Calculated properties

YNiGe2 in Cmcm by r²SCAN -> dω/dP of the highest-frequency phonon 5.0 cm-1/GPa, Grüneisen parameter of the highest-frequency mode 1.89, minimum Grüneisen coefficient of vibrational modes with wavenumbers of at least 50 cm-1 0.8, bulk modulus (K) 108 GPa
orthorhombic Ca₅Ga₆O₁₄ in Cmc2₁, #36 by r²SCAN -> dω/dP of the highest-frequency phonon 7.6 cm-1/GPa, Grüneisen parameter of the highest-frequency mode 1.03, minimum Grüneisen coefficient of vibrational modes with wavenumbers of at least 50 cm-1 -1.7, bulk modulus (K) 106 GPa
stannite-type silver zinc tin sulfide by r²SCAN -> dω/dP of the highest-frequency phonon 6.8 cm-1/GPa, Grüneisen parameter of the highest-frequency mode 1.24, minimum Grüneisen coefficient of vibrational modes with wavenumbers of at least 50 cm-1 -0.5, bulk modulus (K) 62 GPa
rhombohedral chromic sulfate in R3̄, #148 by r2SCAN+U -> dω/dP of the highest-frequency phonon 4.3 cm-1/GPa, Grüneisen parameter of the highest-frequency mode 0.22, minimum Grüneisen coefficient of vibrational modes with wavenumbers of at least 50 cm-1 -0.6, bulk modulus (K) 64 GPa
orthorhombic CaSn₂Te₃ in Immm, #71 by r2SCAN+rVV10 -> dω/dP of the highest-frequency phonon 8.7 cm-1/GPa, Grüneisen parameter of the highest-frequency mode 2.22, minimum Grüneisen coefficient of vibrational modes with wavenumbers of at least 50 cm-1 -0.2, bulk modulus (K) 45 GPa
BiMg2O2(PO4) in Pnma by r²SCAN -> dω/dP of the highest-frequency phonon 5.1 cm-1/GPa, Grüneisen parameter of the highest-frequency mode 0.42, minimum Grüneisen coefficient of vibrational modes with wavenumbers of at least 50 cm-1 -4.2, bulk modulus (K) 95 GPa
tetragonal ordered Hf₀.₂₅Zr₀.₇₅O₂ in I4̄2m, #121 by r²SCAN -> dω/dP of the highest-frequency phonon 1.9 cm-1/GPa, Grüneisen parameter of the highest-frequency mode 0.49, bulk modulus (K) 185 GPa
cubic ordered Ga₀.₇₅Al₀.₂₅P in P4̄3m, #215 by r²SCAN -> dω/dP of the highest-frequency phonon 6.7 cm-1/GPa, Grüneisen parameter of the highest-frequency mode 1.36, minimum Grüneisen coefficient of vibrational modes with wavenumbers of at least 50 cm-1 -0.9, bulk modulus (K) 88 GPa
hexagonal Na₆S₄Zn in P6₃mc, #186 by r²SCAN -> dω/dP of the highest-frequency phonon 9.2 cm-1/GPa, Grüneisen parameter of the highest-frequency mode 1.01, minimum Grüneisen coefficient of vibrational modes with wavenumbers of at least 50 cm-1 0.2, bulk modulus (K) 34 GPa
cobalt triantimonide skutterudite by r²SCAN -> dω/dP of the highest-frequency phonon 5.6 cm-1/GPa, Grüneisen parameter of the highest-frequency mode 1.92, minimum Grüneisen coefficient of vibrational modes with wavenumbers of at least 50 cm-1 0.3, bulk modulus (K) 92 GPa; vs observed: bulk modulus = 93 GPa (skutterudite)
Cu3PSe4 in Pmn21 by r²SCAN -> dω/dP of the highest-frequency phonon 6.7 cm-1/GPa, Grüneisen parameter of the highest-frequency mode 1.26, minimum Grüneisen coefficient of vibrational modes with wavenumbers of at least 50 cm-1 -0.8, bulk modulus (K) 72 GPa
cubic N₈SiTi₇ in Fm3̄m, #225 by r²SCAN -> dω/dP of the highest-frequency phonon 3.2 cm-1/GPa, Grüneisen parameter of the highest-frequency mode 1.41, minimum Grüneisen coefficient of vibrational modes with wavenumbers of at least 50 cm-1 0.91, bulk modulus (K) 287 GPa
beta-lead monoxide in Pbcm, #57 by r2SCAN+rVV10 -> dω/dP of the highest-frequency phonon -8.5 cm-1/GPa, Grüneisen parameter of the highest-frequency mode -0.48, minimum Grüneisen coefficient of vibrational modes with wavenumbers of at least 50 cm-1 -0.48, bulk modulus (K) 25 GPa; vs observed: bulk modulus = 23 GPa (massicot, isothermal)
tetragonal AsCuIn₂Te₂ in I4̄m2, #119 by r2SCAN+rVV10 -> dω/dP of the highest-frequency phonon 5.7 cm-1/GPa, Grüneisen parameter of the highest-frequency mode 1.46, minimum Grüneisen coefficient of vibrational modes with wavenumbers of at least 50 cm-1 -1.0, bulk modulus (K) 55 GPa
B1 strontium telluride by r2SCAN+rVV10 -> dω/dP of the highest-frequency phonon 6.8 cm-1/GPa, Grüneisen parameter of the highest-frequency mode 2.10, minimum Grüneisen coefficient of vibrational modes with wavenumbers of at least 50 cm-1 2.1, bulk modulus (K) 37 GPa; vs observed: bulk modulus = 40 GPa
orthorhombic AlO₄W in Cmmm, #65 by r2SCAN+U -> dω/dP of the highest-frequency phonon 4.9 cm-1/GPa, Grüneisen parameter of the highest-frequency mode 1.38, minimum Grüneisen coefficient of vibrational modes with wavenumbers of at least 50 cm-1 -3.88, bulk modulus (K) 248 GPa
tetragonal AuCuSn in I4/mmm, #139 by r²SCAN -> dω/dP of the highest-frequency phonon 3.8 cm-1/GPa, Grüneisen parameter of the highest-frequency mode 2.28, minimum Grüneisen coefficient of vibrational modes with wavenumbers of at least 50 cm-1 1.2, bulk modulus (K) 103 GPa
cubic Gd₃O₁₂Sb₅ in I4̄3m, #217 by r²SCAN -> dω/dP of the highest-frequency phonon 4.2 cm-1/GPa, Grüneisen parameter of the highest-frequency mode 0.42, minimum Grüneisen coefficient of vibrational modes with wavenumbers of at least 50 cm-1 0.15, bulk modulus (K) 68 GPa
NbVF6 in P-1 by r2SCAN+U -> dω/dP of the highest-frequency phonon -8.5 cm-1/GPa, Grüneisen parameter of the highest-frequency mode -0.15, minimum Grüneisen coefficient of vibrational modes with wavenumbers of at least 50 cm-1 -1.2, bulk modulus (K) 10 GPa
monoclinic C₄Nb₂Ti₃ in C2/m, #12 by r²SCAN -> dω/dP of the highest-frequency phonon 3.1 cm-1/GPa, Grüneisen parameter of the highest-frequency mode 0.98, minimum Grüneisen coefficient of vibrational modes with wavenumbers of at least 50 cm-1 0.28, bulk modulus (K) 221 GPa
tetragonal AgInTe₄Zn₂ in I4̄2m, #121 by r2SCAN+rVV10 -> dω/dP of the highest-frequency phonon 5.6 cm-1/GPa, Grüneisen parameter of the highest-frequency mode 1.50, minimum Grüneisen coefficient of vibrational modes with wavenumbers of at least 50 cm-1 -0.8, bulk modulus (K) 49 GPa
1T-zirconium(IV) sulfide by r2SCAN+rVV10 -> dω/dP of the highest-frequency phonon 2.6 cm-1/GPa, Grüneisen parameter of the highest-frequency mode 0.24, minimum Grüneisen coefficient of vibrational modes with wavenumbers of at least 50 cm-1 0.24, bulk modulus (K) 29 GPa; vs observed: bulk modulus = 32.7 GPa (powder, synchrotron XRD without pressure medium)
cubic calcium scandium silicate in Ia3̄d, #230 by r²SCAN -> dω/dP of the highest-frequency phonon 4.8 cm-1/GPa, Grüneisen parameter of the highest-frequency mode 0.70, minimum Grüneisen coefficient of vibrational modes with wavenumbers of at least 50 cm-1 0.38, bulk modulus (K) 144 GPa
tetragonal NV₈ in P4₂/mnm, #136 by r²SCAN -> dω/dP of the highest-frequency phonon 4.2 cm-1/GPa, Grüneisen parameter of the highest-frequency mode 1.26, minimum Grüneisen coefficient of vibrational modes with wavenumbers of at least 50 cm-1 0.75, bulk modulus (K) 215 GPa
monoclinic Ba₄Ir₃O₁₀ in P2₁/c, #14 by r²SCAN -> dω/dP of the highest-frequency phonon 10.1 cm-1/GPa, Grüneisen parameter of the highest-frequency mode 1.69, minimum Grüneisen coefficient of vibrational modes with wavenumbers of at least 50 cm-1 0.32, bulk modulus (K) 110 GPa
W2SeS3 in Pm by r2SCAN+rVV10 -> dω/dP of the highest-frequency phonon 2.7 cm-1/GPa, Grüneisen parameter of the highest-frequency mode 0.24, minimum Grüneisen coefficient of vibrational modes with wavenumbers of at least 50 cm-1 0.1, bulk modulus (K) 38 GPa
Y2ZnSe4 in Fd-3m by r2SCAN+rVV10 -> dω/dP of the highest-frequency phonon 5.5 cm-1/GPa, Grüneisen parameter of the highest-frequency mode 1.44, minimum Grüneisen coefficient of vibrational modes with wavenumbers of at least 50 cm-1 -1.6, bulk modulus (K) 63 GPa
CaO₆Si₂Zn clinopyroxene by r²SCAN -> dω/dP of the highest-frequency phonon 5.5 cm-1/GPa, Grüneisen parameter of the highest-frequency mode 0.59, minimum Grüneisen coefficient of vibrational modes with wavenumbers of at least 50 cm-1 0.19, bulk modulus (K) 112 GPa; vs observed: bulk modulus = 109.6 GPa (single crystal, high-pressure single-crystal X-ray diffraction)
cubic BRh₆Ti₂ in Fm3̄m, #225 by r²SCAN -> dω/dP of the highest-frequency phonon 4.2 cm-1/GPa, Grüneisen parameter of the highest-frequency mode 1.57, minimum Grüneisen coefficient of vibrational modes with wavenumbers of at least 50 cm-1 1.57, bulk modulus (K) 251 GPa
tetragonal CoTa₂ in I4/mcm, #140 by r²SCAN -> dω/dP of the highest-frequency phonon 2.6 cm-1/GPa, Grüneisen parameter of the highest-frequency mode 1.91, minimum Grüneisen coefficient of vibrational modes with wavenumbers of at least 50 cm-1 1.0, bulk modulus (K) 236 GPa
CaSn2O3 in Pnma by r2SCAN+rVV10 -> dω/dP of the highest-frequency phonon 6.2 cm-1/GPa, Grüneisen parameter of the highest-frequency mode 0.27, minimum Grüneisen coefficient of vibrational modes with wavenumbers of at least 50 cm-1 -0.08, bulk modulus (K) 29 GPa
InAl3N4 in Cm by r²SCAN -> dω/dP of the highest-frequency phonon 5.0 cm-1/GPa, Grüneisen parameter of the highest-frequency mode 1.28, minimum Grüneisen coefficient of vibrational modes with wavenumbers of at least 50 cm-1 -0.7, bulk modulus (K) 189 GPa